Simulation summary

Q: What does PBEsol give for hexagonal ZrMoP (P$\bar{6}$2m) ((0001) plane strained biaxially by +1.6%)?
A: The a-axis length is 6.991 angstrom, the c is 3.376 angstrom, the ρ$_{calc}$ is 7.605 g/cm^3, the average nearest-neighbour interatomic distance is 2.581 angstrom, the minimum first-shell distance around Zr is 2.717 angstrom and the d$_{max}$ from Zr to its first coordination shell is 2.988 angstrom.

Task: estimate the PBEsol result for orthorhombic NbTiV$_2$Si$_4$ (Pmmm) ((010) plane strained biaxially by -2%).
Answer: a-axis length 3.343 angstrom, lattice parameter b 4.399 angstrom, c 7.312 angstrom, ρ$_{calc}$ 5.482 g/cm^3, average nearest-neighbour interatomic distance 2.447 angstrom and minimum first-shell distance around Nb 2.551 angstrom

Task: estimate the PBE result for WNiAl3 (I4mm).
Answer: a-axis length 3.139 angstrom, c 14.43 angstrom, ρ$_{calc}$ 7.556 g/cm^3, average nearest-neighbour interatomic distance 2.601 angstrom, minimum first-shell distance around Ni 2.531 angstrom and d$_{max}$ from Ni to its first coordination shell 3.139 angstrom

In the lab, V3S4 (P63/m) shows a = 9.118, c = 3.304 Å (295 K, diffraction).
Q: What does r2SCAN give for hexagonal V$_3$S$_4$ (trivanadium tetrasulfide) (P6$_3$/m)?
A: The a-axis length is 9.074 angstrom, the c is 3.244 angstrom, the ρ$_{calc}$ is 4.034 g/cm^3, the average nearest-neighbour interatomic distance is 2.334 angstrom, the minimum first-shell distance around S is 2.316 angstrom and the d$_{max}$ from S to its first coordination shell is 2.525 angstrom.

Q: What does PBE give for HfAlC2 (R-3m) (+2% biaxial strain in the (0001) plane)?
A: The a-axis length is 3.295 angstrom, the c is 14.82 angstrom, the ρ$_{calc}$ is 8.205 g/cm^3, the average nearest-neighbour interatomic distance is 2.257 angstrom, the minimum first-shell distance around Al is 2.246 angstrom and the d$_{max}$ from Al to its first coordination shell is 2.246 angstrom.

Q: What does PBE+U give for AgCoNbO4 (P4322)?
A: The a-axis length is 6.465 angstrom and the c is 8.710 angstrom.

Task: estimate the PBE result for orthorhombic WVO$_4$ (Pmma) (NSP calculation).
Answer: a-axis length 5.891 angstrom, lattice parameter b 3.993 angstrom, c 8.639 angstrom, ρ$_{calc}$ 4.883 g/cm^3 and average nearest-neighbour interatomic distance 1.868 angstrom

Task: estimate the PBE result for trigonal SnSi$_5$ (P3m1) ((0001) plane strained biaxially by +1%).
Answer: a-axis length 4.042 angstrom, c 9.809 angstrom, ρ$_{calc}$ 3.101 g/cm^3, average nearest-neighbour interatomic distance 2.407 angstrom, minimum first-shell distance around Sn 2.539 angstrom and d$_{max}$ from Sn to its first coordination shell 2.621 angstrom

In experiments on CuHgSBr (Pmma), a = 10.009, b = 4.138, c = 9.184 Å (diffraction, on the paper's own axes). In experiments on unstrained CuHgSBr (orthorhombic), the density is 6.62 g/cm³ (203 K, calculated from X-ray cell).
Task: estimate the PBE result for orthorhombic CuHgSBr (Pmma) ((100) plane strained biaxially by +2%).
Answer: a-axis length 9.858 angstrom, lattice parameter b 4.216 angstrom, c 9.828 angstrom, ρ$_{calc}$ 6.116 g/cm^3, average nearest-neighbour interatomic distance 2.424 angstrom and minimum first-shell distance around Cu 2.301 angstrom

In the lab, YAlO3 (orthorhombic, Pnma) shows a density of 5.35 g/cm³ (single crystal, undoped).
Task: estimate the PBEsol result for rhombohedral YAlO$_3$ (yttrium orthoaluminate) (R$\bar{3}$c) (at a pressure of 2 GPa).
Answer: a-axis length 5.241 angstrom, c 12.55 angstrom, ρ$_{calc}$ 5.469 g/cm^3, average nearest-neighbour interatomic distance 1.950 angstrom and smallest separation between any aluminum atom and another atom 1.881 angstrom

Task: estimate the PBEsol result for CoAl7 (Pmmm).
Answer: a-axis length 2.805 angstrom, lattice parameter b 3.792 angstrom, c 11.07 angstrom, ρ$_{calc}$ 3.494 g/cm^3, average nearest-neighbour interatomic distance 2.629 angstrom and minimum first-shell distance around Al 2.463 angstrom

Q: What does r2SCAN+D3(BJ) give for WMoS3Se (Cm) (-0.75% biaxial strain in the (100) plane)?
A: The a-axis length is 12.72 angstrom, the lattice parameter b is 3.179 angstrom, the c is 5.505 angstrom, the ρ$_{calc}$ is 6.855 g/cm^3, the average nearest-neighbour interatomic distance is 2.416 angstrom and the minimum first-shell distance around W is 2.392 angstrom.

Task: estimate the PBE+U result for orthorhombic SrVB$_3$O$_7$ (Cmme).
Answer: a-axis length 8.167 angstrom, lattice parameter b 12.03 angstrom and c 4.654 angstrom

Q: What does r2SCAN give for orthorhombic Pb$_2$ZrSnO$_6$ (Pmm2)?
A: The a-axis length is 4.137 angstrom, the lattice parameter b is 5.822 angstrom, the c is 5.913 angstrom, the ρ$_{calc}$ is 8.400 g/cm^3 and the average nearest-neighbour interatomic distance is 2.110 angstrom.

Q: What does PBE give for trigonal CdZnTe$_2$ (P3m1) ((0001) plane strained biaxially by -1.6%)?
A: The a-axis length is 4.437 angstrom, the c is 7.529 angstrom, the ρ$_{calc}$ is 5.602 g/cm^3, the average nearest-neighbour interatomic distance is 2.715 angstrom, the minimum first-shell distance around Te is 2.676 angstrom and the d$_{max}$ from Te to its first coordination shell is 2.847 angstrom.

Q: What does PBE give for TaNbN2 (P3m1)?
A: The a-axis length is 3.167 angstrom, the c is 6.058 angstrom, the ρ$_{calc}$ is 9.530 g/cm^3 and the average nearest-neighbour interatomic distance is 1.981 angstrom.

Q: What does PBEsol give for hexagonal WSiC$_2$ (P6$_3$mc) (at a pressure of 5 GPa)?
A: The a-axis length is 3.058 angstrom, the c is 11.15 angstrom, the ρ$_{calc}$ is 8.679 g/cm^3 and the average nearest-neighbour interatomic distance is 1.916 angstrom.

When unstrained NbO2 (tetragonal, I41/a) is measured, the density is 5.9 g/cm³ (theoretical density).
Task: estimate the PBEsol result for tetragonal NbO$_2$ (niobium dioxide) (I4$_1$/a) ((001) plane strained biaxially by +1.5%).
Answer: a-axis length 9.745 angstrom, c 5.914 angstrom, ρ$_{calc}$ 5.909 g/cm^3, average nearest-neighbour interatomic distance 1.960 angstrom, minimum first-shell distance around Nb 1.938 angstrom and d$_{max}$ from Nb to its first coordination shell 2.170 angstrom

Task: estimate the PBE result for cubic Mg$_7$Ta (Fm$\bar{3}$m).
Answer: a-axis length 8.769 angstrom, ρ$_{calc}$ 3.458 g/cm^3, average nearest-neighbour interatomic distance 3.100 angstrom, minimum first-shell distance around Mg 3.100 angstrom and d$_{max}$ from Mg to its first coordination shell 3.100 angstrom

Q: What does PBE give for Ga2Al2AsP3 (Fmm2)?
A: The a-axis length is 7.871 angstrom, the lattice parameter b is 7.871 angstrom, the c is 11.12 angstrom, the ρ$_{calc}$ is 3.484 g/cm^3, the average nearest-neighbour interatomic distance is 2.395 angstrom and the minimum first-shell distance around Ga is 2.388 angstrom.

Q: What does r2SCAN give for tetragonal Pb$_3$Ti$_2$SnO$_9$ (P4/mmm) (at a pressure of 6 GPa)?
A: The a-axis length is 3.955 angstrom, the c is 11.81 angstrom, the ρ$_{calc}$ is 8.808 g/cm^3, the average nearest-neighbour interatomic distance is 2.113 angstrom, the minimum first-shell distance around Pb is 2.751 angstrom and the d$_{max}$ from Pb to its first coordination shell is 2.858 angstrom.

Q: What does r2SCAN give for Cd8Se3Te5 (Pm) (-2.4% uniaxial strain along [010])?
A: The a-axis length is 7.924 angstrom, the lattice parameter b is 4.421 angstrom, the c is 15.05 angstrom, the ρ$_{calc}$ is 5.661 g/cm^3, the average nearest-neighbour interatomic distance is 2.721 angstrom and the minimum first-shell distance around Te is 2.791 angstrom.

Task: estimate the PBE result for Mg3S2Se (P3m1) (at 4 GPa).
Answer: a-axis length 4.004 angstrom, c 9.826 angstrom, ρ$_{calc}$ 2.629 g/cm^3, average nearest-neighbour interatomic distance 2.432 angstrom and average nearest-neighbor distance at the 4-coordinate Mg site 2.454 angstrom

Task: estimate the r2SCAN result for PbSn (P4/mmm).
Answer: a-axis length 3.158 angstrom, c 6.214 angstrom, ρ$_{calc}$ 8.733 g/cm^3, average nearest-neighbour interatomic distance 3.107 angstrom and smallest separation between any lead atom and another atom 3.107 angstrom